Computed values

1. (211)-oriented B2 LuRh surface: PBE surface energy per unit area 1.55 J/m²
2. SrNiN in P42/mmc, (101) surface, no spin: r2SCAN surface energy per unit area 1.20 J/m²
3. tetragonal Ag$_2$ZnSiO$_4$ in #82: r²SCAN+rVV10 mean atomic volume 12.7 Å³/atom [experiment: Ag2ZnSiO4 (Pc): volume 12.98 Å³/atom (diffraction)]
4. tetragonal YHSe in #129, spin-paired calculation: r²SCAN+rVV10 mean atomic volume 16.7 Å³/atom
5. V$_{O3}$ (threefold site) with Sn and Sr neighbors in 3 nm of HfO$_2$ over 3 nm of SiO$_2$: HSE06 binding energy 2.71 eV
6. tetragonal Ba$_3$Sc$_2$O$_5$I$_2$ in #139: r2SCAN (remark: without LO-TO splitting) maximum zone-center phonon frequency (no LO-TO splitting) 748 cm⁻¹
7. 10^17 cm⁻³ Be-doped BP from growth at 1100 °C and anion share 1: VASP (PBEsol with hybrid band edges) log10 hole carrier concentration (cm-3) 16.92
8. (010)-oriented orthorhombic thulium aluminum silicide Tm$_2$AlSi$_2$ surface in #71: r2SCAN surface energy per unit area 1.32 J/m²
9. rock-salt cerium monosulfide: r2SCAN crystallographic density D$_x$ 5.84 g/cm^3, energy relative to competing phases -246 meV per atom, energy of cohesion 5.81 eV per atom, DOS at the Fermi level 0.85 per eV per atom [experiment: density 5.9 g/cm³ (cubic, 293 K), cohesive energy 288.83 kcal/mol]
10. orthorhombic samarium osmium boride SmOs$_2$B$_2$ in #70: r2SCAN (remark: 4f moments left out) net magnetization 0.00 μ_B/atom
11. rhombohedral lithium magnesium titanium nitride Li$_2$MgTi$_2$N$_4$ in #166: r2SCAN ⟨γ⟩_Wulff 0.63 J/m², dominant facet family's share of the equilibrium crystal shape (ECS) area 58 %, flatness of the minimum-surface-energy crystal shape 3.28, elongation of the equilibrium crystal shape 1, sphericity Ψ of the equilibrium particle shape 0.68, formation energy at a particle size of 5 nm -1.313 eV per atom
12. ZnTe co-doped with 10^19.42 cm⁻³ As and 10^20.7 cm⁻³ S and grown at 1000 °C with an anion share of 0.37: HSE (33% exact exchange) with PBEsol spin-orbit shift acceptor depth 0.0481 eV